| Formula | Symmetry | System | Theory | Remark | Result | observed |
|---|---|---|---|---|---|---|
| monoclinic AlGa4AsP2Sb2 | Cm, no. 8 | - | GGA-PBE | - | volume 24.8 Å³/atom | - |
| In | Im-3m | (110) surface, 16.2 Å film | GGA-PBE | - | density of states within about 0.2 eV of the Fermi level 0.555 states/eV per atom | - |
| fluorite-type NiSi2 | - | - | DFT-LDA | - | density of states within about 0.4 eV of the Fermi level 0.291 states/eV per atom | - |
| (1 1 0)-oriented Ag surface | - | thickness t = 8.6 Å | GGA-PBE | - | work function 4.15 eV | work function = 4.5 eV (single crystal, (110) face) |
| (1 0 0)-oriented monoclinic MoW4 surface | C2/m, no. 12 | thickness t = 19.3 Å | GGA-PBEsol | - | density of states within about 0.2 eV of the Fermi level 0.601 states/eV per atom | - |
| cubic NaSb2 | Fd-3m, no. 227 | neutral sodium-on-antimony antisite, cell size N_atoms = 48 | GGA-PBEsol | doubtful | density of states within about 0.4 eV of the Fermi level 0.238 states/eV per atom | - |
| GeAsSe | - | gallium-on-germanium substitution (site 2 of 2) in a sheet, site fraction 1/8 | GGA-PBE | - | work function 5.51 eV | - |
| TiTa2NbAl12 | Pmmm | neutral Ta-on-Al antisite (site 6 of 6), 32-atom cell, from the pure elements | AM05 | doubtful: it includes the strain energy of another functional's geometry | formation energy 1.43 eV | - |
| C49 TiSi2 | - | neutral boron interstitial, cell size N_atoms = 30 | DFT-LDA | - | density of states within about 0.4 eV of the Fermi level 0.317 states/eV per atom | - |
| (11-20)-oriented hexagonal CuAl surface | P-6m2, no. 187 | thickness t = 9.7 Å | GGA-PBEsol | - | mean distance to the nearest neighbour 2.481 Å; distance between the film's outermost nuclei 8.349 Å; shortest distance between two atoms 2.439 Å | - |
| TaNbN2 | P-3m1 | (10-10) surface, 5.0 Å film | GGA-PBE | - | work function 4.49 eV | - |
| (11-20)-oriented trigonal Sn2CuAu surface | P-3m1, no. 164 | thickness t = 8.5 Å | SevenNet-l3i5 (machine-learned potential) | - | surface energy 0.57 J/m2 | - |
| trigonal Al2Ta3Ti3C4 | P-3m1, no. 164 | neutral titanium vacancy (3-fold site), supercell size: 48 atoms, reference: pure elements | GGA-PBE | doubtful: it includes the strain energy of another functional's geometry | formation energy 4.96 eV | - |
| hexagonal MoSeTe | P-6m2, no. 187 | phosphorus-on-selenium substitution, doped with 25% phosphorus and biaxially strained by -2.4% in the (0001) plane | r2SCAN meta-GGA | - | computed gap between filled and empty levels 0.000 eV | - |
| (1 1 0)-oriented tetragonal SiTe2 surface | I-42d, no. 122 | thickness t = 15.5 Å | PBE0@PBE | - | ionization potential 6.21 eV | - |
| cubic CoVSi | F-43m, no. 216 | - | GGA-PBE | - | volume 13.3 Å³/atom | CoVSi (Pnma): volume = 12.23 Å³/atom (293 K, diffraction) |